Computed values

ZnSe (space group R3m) was studied in DFT (r2SCAN), where its V/N equals 22.7 Å³/atom. As measured, ZnSe (F-43m) has a volume of 22.76 Å³/atom (diffraction). Sc3Co2Pd (space group P4/mmm) was studied in DFT (r2SCAN), where its V/N equals 16.3 Å³/atom. Within DFT (LDA), RbTaSBr4 (space group C2) is found to have a V/N of 28.0 Å³/atom. Ga2PN (space group P4/mmm) (-1.2% biaxial strain in the (001) plane) was studied in DFT (r2SCAN), where its V/N equals 13.1 Å³/atom. Within hybrid DFT (HSE06), Nb2Mo2V3CrC4 (space group I4mm) is found to have a V/N of 11.4 Å³/atom. Al7NP6 (space group I-4m2) was studied in DFT (r2SCAN), where its V/N equals 18.7 Å³/atom. Within r²SCAN+D3(BJ)-ATM, BaSnSb2O8 (space group P-3m1) is found to have a V/N of 17.6 Å³/atom. Within HSE06+D3, SeO2 (space group Pmc2_1) (+1% uniaxial strain along [010]) is found to have a V/N of 14.9 Å³/atom. Measurements on unstrained SeO2 (P42/mbc) find a volume of 14.58 Å³/atom (139 K, diffraction). Within HSE06+D3(BJ), I2Cl (space group C2) is found to have a V/N of 36.4 Å³/atom. Within DFT (LDA), B2NP (space group P-4m2) (+2.4% biaxial strain in the (110) plane) is found to have a V/N of 8.6 Å³/atom. TaV2Mo5 (space group I4/mmm) was studied in DFT (PBEsol), where its V/N equals 15.0 Å³/atom. Within hybrid DFT (HSE06), CuIn2AsSe2 (space group I-4m2) (+1.5% biaxial strain in the (001) plane) is found to have a V/N of 26.4 Å³/atom. Sn5C (space group I-4m2) was studied in DFT (PBEsol), where its V/N equals 27.7 Å³/atom. BeHgGeSe4 (space group I-4) was studied in hybrid DFT (HSE06), where its V/N equals 24.3 Å³/atom. BaSr2CaSe3S (space group Pm) was studied in optB88-vdW, where its V/N equals 30.5 Å³/atom. Ir7Ga (space group Fm-3m) was studied in DFT (r2SCAN), where its V/N equals 14.2 Å³/atom. Within DFT (r2SCAN), V6RhGa (space group Pm-3) is found to have a V/N of 13.4 Å³/atom. Within DFT (r2SCAN), Ga7P5As2 (space group R3m) is found to have a V/N of 20.9 Å³/atom. Within PET-MAD-S 1.6 (machine-learned potential), ordered Cd0.4Zn0.6S0.8Se0.2 (space group I-4m2) is found to have a V/N of 22.3 Å³/atom. GdLiO2 (space group R-3m) was studied in DFT (PBEsol), where its V/N equals 15.4 Å³/atom. anti-Ruddlesden-Popper Ca4Sb2O (space group I4/mmm) was studied in SCAN, where its V/N equals 25.5 Å³/atom. Experimentally, it has a volume of 25.53 Å³/atom (diffraction). Within DFT (r2SCAN), YGaO2S (space group P4mm) is found to have a V/N of 15.5 Å³/atom. MoNi2Al3 (space group P4/mmm) was studied in PET-OMat-S (machine-learned potential), where its V/N equals 13.1 Å³/atom. ordered In0.25Al0.5Ga0.25As0.5Sb0.5 (space group Pm) (-1.5% biaxial strain in the (010) plane) was studied in DFT (PBEsol), where its V/N equals 26.5 Å³/atom.